First-principles data

DFT (r2SCAN) gives NaMg4V3O12 (space group I-42d) a mean atomic volume of 11.3 Å^3/atom. In experiments on it, the volume is 11.45 Å³/atom (diffraction).
DFT (r2SCAN) gives Am2O2(CN2) (space group P-3m1) a mean atomic volume of 15.2 Å^3/atom.
LDA against the same mixture gives KVO2(OH)2 (space group Fdd2) (compare: mixture) an E(compound) − E(competing-phase mixture) in DFT-LDA of 19 meV per atom.
r²SCAN+rVV10 predicts that CoBrCl (space group P222_1) has a net spin moment of 0.00 μB/atom.